Computed values

Calculations on Pb2SnSe2Te (I4mm) (uniaxially strained by -0.75% along [100]) with DFT (PBEsol) yield a unit-cell parameter c of 18.53 angstrom, a crystal density of 7.690 g/cm^3, a mean NN distance of 2.999 angstrom, a shortest center-to-vertex distance in the Se coordination polyhedron of 2.952 angstrom, a d_max from Se to its first coordination shell of 3.176 angstrom and a mean lateral strain ε_lat of 0.246 %.
Calculations on ordered GaSe0.75S0.25 (P3m1) with PBE+D3(BJ) yield a mh* (harmonic average over directions) of 0.250 m0.
With DFT (PBE), we obtain for ScB3N4 (Imm2) an average DOS within approximately ±0.2 eV of the Fermi level of 0.186 states/eV per atom.
With DFT (PBEsol), we obtain for YGaInN3 (P3m1) a bulk modulus K of 182 GPa.
With DFT (PBEsol), we obtain for YSc4AlN6 (P4mm) (biaxially strained by +2% in the (001) plane) (remark: doubtful: the average over energy may be far from the value at the Fermi level itself, and can even change the other way) an average DOS within approximately ±0.4 eV of the Fermi level of 0.033 states/eV per atom.
With DFT (PBE), we obtain for MnS (P63/mmc) a lattice constant a of 3.553 angstrom, a unit-cell parameter c of 5.937 angstrom, a crystal density of 4.451 g/cm^3, a mean NN distance of 2.532 angstrom, a shortest center-to-vertex distance in the Mn coordination polyhedron of 2.532 angstrom and a d_max from Mn to its first coordination shell of 2.532 angstrom. Experimentally, MnS (Fm-3m) has a density of 4.05 g/cm³ (298 K).
With DFT (PBEsol), we obtain for NaSbF6 (Fm-3m) (remark: doubtful) a mh* (harmonic average over directions) of 5.300 m0.
With LAK, we obtain for HfTi3C3N (R3m) (biaxially strained by -0.5% in the (0001) plane) a computed bandgap energy of 0.0 eV.
With DFT-LDA, we obtain for ordered Sn0.5Ge0.5S (P4/mmm) an atomic volume of 21 Å3/atom.
Calculations on FeCoNi (Pmm2) with DFT (PBE) yield an average DOS within approximately ±0.2 eV of the Fermi level of 0.765 states/eV per atom, a spin polarization P close to the Fermi level of -54.84 % and a largest local spin magnetic moment μ_spin of 2.617 Bohr magnetons.
With DFT-LDA, we obtain for SrGeO3 (strontium germanate) (R32) (P = 20 GPa) a mh* (harmonic average over directions) of 1.984 m0.
With DFT (PBEsol), we obtain for ordered MgS0.5Se0.5 (P3m1) a mh* (harmonic average over directions) of 0.763 m0.
With DFT (PBEsol), we obtain for CuZn2O3 (C2) (remark: doubtful) an average DOS within approximately ±0.4 eV of the Fermi level of 0.451 states/eV per atom and a largest local spin magnetic moment μ_spin of 0.544 Bohr magnetons.
Calculations on AsVSe4 (P-6m2) with r²SCAN+rVV10 yield an E_form of -0.3 eV atom⁻¹.
Calculations on LuTaO4 (lutetium tantalate) (P-4m2) with PW91 yield an atomic volume of 11 Å3/atom. Experimentally, LuTaO4 (P2/c) has a volume of 11.92 Å³/atom (diffraction).
With DFT (PBEsol), we obtain for NiAg (R-3m) (uniaxially strained by +1% along [0001]) (remark: doubtful) an average DOS within approximately ±0.2 eV of the Fermi level of 1.021 states/eV per atom.
With PET-OMAD-S (machine-learned potential), we obtain for zinc-blende mercury selenide (F-43m) (biaxially strained by +3% in the (001) plane) a strain energy of 5.369 meV atom⁻¹ and a mean in-plane stress σ∥ (positive = tensile) of 0.982 GPa.
With DFT (PBE), we obtain for YCu2PS2 (I4/mmm) (remark: without LO-TO splitting) a maximum zone-center phonon frequency (no LO-TO splitting) of 312 1/cm.
With DFT (PBEsol), we obtain for A15 Mo3Ge (Pm-3n) an atomic volume of 15 Å3/atom.
Calculations on YInN2 (P-4m2) with MACE-MPA-0+D3(BJ) (machine-learned potential) yield a VRH shear modulus G of 27.74 GPa, a Hill-averaged Young's modulus of 76.37 GPa, a second-order elastic constant C11 of 167.5 GPa, a second-order elastic constant C12 of 58.69 GPa, a second-order elastic constant C13 of 88.54 GPa and a second-order elastic constant C33 of 121.8 GPa.
With DFT (PBEsol), we obtain for In2GaAlO4 (P-3m1) a crystal density of 6.638 g/cm^3, a mean NN distance of 2.040 angstrom, a lattice constant a of 2.947 angstrom, a unit-cell parameter c of 12.99 angstrom and an average distance from the In site to its 2 nearest neighbors of 2.256 angstrom.
With DFT (PBEsol), we obtain for LaY2LuO6 (P3m1) (remark: doubtful) an E_form of -3.6 eV atom⁻¹.
With DFT (PBE), we obtain for Ba2TiSnO6 (P4/mmm) (-2.4% biaxial strain in the (100) plane) a mean in-plane stress σ∥ (positive = tensile) of -7.954 GPa.
With DFT (PBEsol), we obtain for Cu2O (cuprous oxide) (Pn-3m) (biaxially strained by +2.4% in the (001) plane) a mh* (harmonic average over directions) of 0.445 m0, a strain energy of 1.666 meV atom⁻¹ and a mean in-plane stress σ∥ (positive = tensile) of 0.979 GPa. Experiment gives unstrained Cu2O (cuprite, Pn-3m) a hole mass of 0.575 m_e (time-resolved cyclotron resonance).